DFT results

r2SCAN run on MgAl2SiC3 (Pmmn) finished: volume = 11.0 Å3/atom
r2SCAN run on Mo2N (C2/m, #12) finished: volume = 12.0 Å3/atom [experiment: Mo2N (I41/amd): volume 11.76 Å³/atom (diffraction)]
r2SCAN run on RuZn3 (Pm-3m, #221) finished: volume = 13.3 Å3/atom [experiment: RuZn3 (I4/mmm): volume 13.80 Å³/atom (293 K, diffraction)]
r2SCAN run on Th3As (Pbcm) finished: volume = 30.6 Å3/atom
r2SCAN run on Nb2MoGe (P42/mmc, #131) finished: volume = 16.3 Å3/atom
r2SCAN+rVV10 run on Cs2GeSi (C2/c, #15) finished: volume = 38.8 Å3/atom
r2SCAN run on Mn5Ru6Sb5 (I-4) finished: volume = 17.7 Å3/atom
r2SCAN run on Sc4CuAu3 (Im-3m, #229) finished: volume = 18.8 Å3/atom
r2SCAN+rVV10 run on BaLu2Hf4S12 (P-3, #147) finished: volume = 25.5 Å3/atom
r2SCAN run on TlBiS2 (R-3m, #166) finished: volume = 27.4 Å3/atom [experiment: volume 26.59 Å³/atom (295 K, diffraction)]
r2SCAN run on LiZn6RuMo16O56 (P1, #1) finished: volume = 18.0 Å3/atom
r2SCAN run on Hf4Sn2N3 (Cmcm, #63) finished: volume = 15.6 Å3/atom
r2SCAN run on V6GeSi (Pm-3, #200) finished: volume = 13.0 Å3/atom
r2SCAN run on Fe4Co2GaBi2 (Cmcm, #63) finished: volume = 16.6 Å3/atom
r2SCAN run on Sr3TaO6 (P21/c) finished: volume = 15.2 Å3/atom
r2SCAN run on Fe2Co6Al17Ge3 (Amm2, #38) finished: volume = 13.6 Å3/atom
r2SCAN+rVV10 run on LiBiO3 (R-3, #148) finished: volume = 12.2 Å3/atom
r2SCAN+rVV10 run on TaN2H (R3m) finished: volume = 10.9 Å3/atom
r2SCAN run on WMoB4 (P-6m2, #187), NSP calculation finished: volume = 9.5 Å3/atom
r2SCAN+rVV10 run on Rh2InP2 (I4/mmm) finished: volume = 19.2 Å3/atom
r2SCAN run on Sr12GeAs3N4 (P21/m, #11) finished: volume = 26.5 Å3/atom
r2SCAN run on Cd15PdTe15 (Pc, #7) finished: volume = 34.4 Å3/atom
r2SCAN run on Mg2CdAs2 (P42/nmc, #137), NSP calculation finished: volume = 24.2 Å3/atom
r2SCAN run on SrRh2As2 (I4/mmm) finished: volume = 19.9 Å3/atom